First-principles data

According to PBEsol, Au<sub>Cu</sub> (4-fold site) in La<sub>2</sub>PdCu<sub>3</sub>As<sub>4</sub> in C222 (on 1 of 9 sublattice sites) has a density of states within about 0.4 eV of the Fermi level of 0.321 states/eV per atom.
According to PBEsol, the (110) surface of Nb5Te4 in I4/m (7.3 Å film) has a density of states within about 0.2 eV of the Fermi level of 0.794 states/eV per atom.
According to HSEsol+SOC, a thin (100)-oriented layer of HfGeTe (≈10-Å-thick layer) has a work function of 4.53 eV.
At the PET-OMat-S (machine-learned potential) level, BaRh<sub>2</sub>In in P6<sub>3</sub>/mmc shows a volume of 26.8 Å³/atom.
According to HSE06, a sheet of TlBr in Cmcm (1 layer) has a computed smallest direct gap of 3.857 eV. Experimentally, bulk TlBr (Pm-3m) has a smallest direct gap of 3.05 eV (optical).
According to PBEsol, the (100) surface of SrRh2Ga2 in P4/nmm (4.3 Å film) has a surface energy of 1.15 J/m2.
At the HSE12 level, neutral V<sub>Sc</sub> (13-fold site) in Sc<sub>3</sub>Se in P1 (calculated in a cell of 32 atoms) shows a density of states within about 0.4 eV of the Fermi level of 0.663 states/eV per atom.
At the PBEsol+D3(BJ) level, the (010) facet of imiterite (Ag<sub>2</sub>HgS<sub>2</sub>) (t<sub>film</sub> = 7.9 Å) shows a computed smallest direct gap of 0.861 eV.
At the PBEsol level, the (100) facet of LiCaBi in Pnma (t<sub>film</sub> = 7.7 Å) shows a surface energy of 0.85 J/m2.
At the HSE06 level, the (110) facet of Sc<sub>2</sub>RuSn in P4/mmm (t<sub>film</sub> = 4.5 Å) shows a work function of 3.74 eV.
According to PBEsol, the (010) surface of Hf2Se3 in P21/m (7.3 Å film) has a density of states within about 0.2 eV of the Fermi level of 0.430 states/eV per atom.
At the optPBE-vdW level, CaBe2Ge2-type Ir₂Si₂Tb shows a density of states within about 0.2 eV of the Fermi level of 1.285 states/eV per atom, a spin polarisation near the Fermi level of -60.31 % and a largest spin moment on one atom of 5.727 μB. Experiment gives Ir2Si2Tb (I, I4/mmm) an ordered moment of 8.1 μB (for Tb).
According to LDA, Ge6SSe4Te in P1 has a computed widest gap near the Fermi level of 0.208 eV and a computed gap between filled and empty levels of 0.208 eV.
At the r²SCAN level, a neutral Ba-on-Ti antisite in Ba2ZrTiO6 in Fm-3m (40-atom cell) shows a computed widest gap near the Fermi level of 2.729 eV and a computed gap between filled and empty levels of 2.729 eV. When undoped Ba2ZrTiO6 (alloy, Pm-3m) is measured, the band gap is 3.3 eV (diffuse reflectance).
According to HSE06, the (100) surface of SrAuZnSi2 in I-4m2 (6.4 Å film) has a work function of 3.76 eV.
At the GAM level, Mg<sub>Al</sub> (next to 5 As and 1 P) in GaAl<sub>6</sub>P<sub>3</sub>As<sub>4</sub> in C2/m (on 1 of 18 sublattice sites) shows a density of states within about 0.4 eV of the Fermi level of 0.380 states/eV per atom.